Simulation summary

Y10CuAu (space group I4/mmm); r²SCAN; volume: 29.8 Å³ per atom
H (space group Pa-3), at 2 GPa; PET-OMAD-S+D3(BJ) (machine-learned potential); volume: 6.7 Å³ per atom
Ir3Ga (space group P4/mmm); r²SCAN; volume: 14.1 Å³ per atom
wurtzite CdS (space group P63mc), -2% uniaxial strain along [0001]; LDA; volume: 24.3 Å³ per atom; vs expt.: unstrained CdS (P63mc): volume = 25.12 Å³/atom (diffraction)
CoPdNi2In (space group P3m1); PBEsol; volume: 14.3 Å³ per atom
Sr2IrCuN2 (space group Pmmm); MACE-MPA-0 (machine-learned potential); volume: 18.4 Å³ per atom
ordered AlAs0.5Sb0.5 (space group P-4m2), -1% uniaxial strain along [110]; PET-MAD-S 1.6 (machine-learned potential); volume: 26.1 Å³ per atom
Cs4AuCuAs2 (space group C2/m), at 8 GPa; PET-OMat-S (machine-learned potential); volume: 28.3 Å³ per atom
In2Ga3P3Se3 (space group Pmm2); MACE-MPA-0 (machine-learned potential); volume: 25.0 Å³ per atom
SrBaTi2N4 (space group P4mm); PBEsol; volume: 14.9 Å³ per atom
Sn2CGe (space group P63mc); PET-MAD-S 1.6 (machine-learned potential); volume: 21.9 Å³ per atom
1T-HfSe2 (space group P-3m1); PET-MAD-S 1.6+D3(BJ) (machine-learned potential); volume: 25.1 Å³ per atom